crystal & system & theory & V/N [Å³ per atom] & expt. \\
\hline
trirutile Al₂TeO₆ & - & DFT-PBE & 10.0 & - \\
beta-Si₃N₄ & -2% biaxial strain parallel to (101̄0) & GFN1-xTB (tight binding) & 11.1 & unstrained Si3N4 (P63/m): volume 10.39 Å³/atom (200 K, diffraction) \\